First-principles data

crystal & space group & case & functional & volume [A^3/atom] & lab value \\
\hline
FeScAlCrTe₆ & Cm & - & r2SCAN+rVV10 & 30.2 & - \\
W₂Co₃Be intermetallic & P6₃/mmc & - & r²SCAN & 11.8 & - \\
vanadium oxide V₃O₄ & I4₁/amd & - & r2SCAN+U & 10.8 & - \\
C15 LaRu2 & Fd-3m & - & r²SCAN & 18.9 & volume 19.10 Å³/atom (diffraction) \\
Li₄SeO₅ & C2/c & - & r²SCAN & 9.6 & - \\
Hf₂Ni₆Ga₅ intermetallic & Pm3̄ & - & r²SCAN & 13.3 & - \\
BiZn2Mn2GaTe4 & Pmn21 & - & r2SCAN+rVV10 & 29.9 & - \\
Cu₄(SO₄)Te & P1 & - & r2SCAN+rVV10 & 12.9 & - \\
CoInTeO₅ & P2₁/c & - & r2SCAN+U+rVV10 & 13.4 & - \\
lutetium molybdenum oxide LuMoO₃ & Immm & - & r²SCAN & 12.7 & - \\
manganese germanide MnGe₂ & I4/mcm & - & r²SCAN & 15.2 & - \\
cerium manganese iron boride CeMnFeB₆ & Imm2 & spin-restricted & r²SCAN & 8.9 & - \\
cesium lithium gallium iodide Cs₂LiGaI₆ & Imm2 & - & r2SCAN+rVV10 & 43.3 & - \\
nickel aluminum oxide Ni₄Al₂O₇ & P3̄m1 & - & r2SCAN+U+rVV10 & 9.7 & - \\
indium tin antimonide InSn₃Sb & Imma & - & r2SCAN+rVV10 & 27.2 & - \\
bismuth gallium oxide BiGaO₂ & Pna2₁ & - & r2SCAN+rVV10 & 16.0 & - \\